crystal & space group & system & theory & remark & result & expt. \\
\hline
Ga$_2$BP$_3$ & Imm2 & - & WC & - & directional harmonic mean hole mass ⟨1/m$_h$*⟩⁻¹ 0.235 m_0 & - \\
CaLaScO$_4$ & I4mm & - & DFT-r2SCAN & doubtful & directional harmonic mean hole mass ⟨1/m$_h$*⟩⁻¹ 1.345 m_0 & - \\
CsPbBr$_3$ & Pm$\bar{3}$m & constrained to the CsPbI$_3$ lattice & DFT-r2SCAN & - & directional harmonic mean hole mass ⟨1/m$_h$*⟩⁻¹ 0.303 m_0 & unstrained CsPbBr3 (Pnma): hole mass 0.24 m_e (single crystal, angle-resolved photoelectron spectroscopy) \\
Cu$_2$GaAlTe$_4$ & I$\bar{4}$ & +1.2% strain applied along the [100] axis & DFT-PBE & - & directional harmonic mean hole mass ⟨1/m$_h$*⟩⁻¹ 0.151 m_0; total energy per atom referenced to zero strain 0.539 meV per atom; uniaxial stress σ (positive in tension) 0.526 GPa & - \\